ZnAl2Se4 (zinc aluminum selenide) (P-42m), Ga-on-Zn substitution, 1 in 8
functional: r2SCAN meta-GGA
calculated widest gap in the density of states around E_F: 1.898 eV
calculated HOMO-LUMO energy gap ΔE_HL: 0.129 eV
observed: undoped ZnAl2Se4 (I-4): band gap = 3.52 eV (13 K, optical energy gap)

Mg2AgInS4 (I-42m), Bi substituting for Mg, 1 in 10
functional: AM05
remark: doubtful: it includes the strain energy of another functional's geometry
ΔE_sub: 3.9 eV

intermetallic WRh3Al2, film, in (101) orientation,, about 11 Å thick ({301} on the underlying tetragonal axes), with Ti for the outermost Al
functional: r2SCAN meta-GGA
calculated E_g: 0.0 eV

intermetallic Sc4Pt3Ga (R-3m)
functional: r2SCAN meta-GGA
D(E) averaged from about 0.2 eV below to about 0.2 eV above E_F: 0.518 states/eV per atom